crystal	symmetry	expt.	method	volume [Å³/atom]
hexagonal Ti₂CSb	No. 194	-	r²SCAN	15
monoclinic Bi₄O₅I₂	No. 14	Bi4O5I2 (P21): volume = 21.48 Å³/atom (diffraction)	r2SCAN+rVV10	24
Y2PtGe	P21/m	-	r²SCAN	23
monoclinic Ba₂HgO₂Cl₂	No. 12	-	HSEsol	24
orthorhombic Y₃AuO	No. 63	-	r2SCAN+rVV10	21
orthorhombic CaPdIn₂	No. 63	-	r²SCAN	23
hexagonal Zr₂Fe₃Si	No. 194	-	r²SCAN	15
trigonal BaCaMgP₂	No. 156	-	r²SCAN	28
monoclinic CsCr(SO₄)₂	No. 12	-	r2SCAN+U	15
monoclinic CaH₂P₂O₇	No. 15	-	r2SCAN+rVV10	12
monoclinic ScCr₂SbO₈	No. 8	-	r2SCAN+U	12
Hg2ZnTe3	Imm2	-	r2SCAN+rVV10	32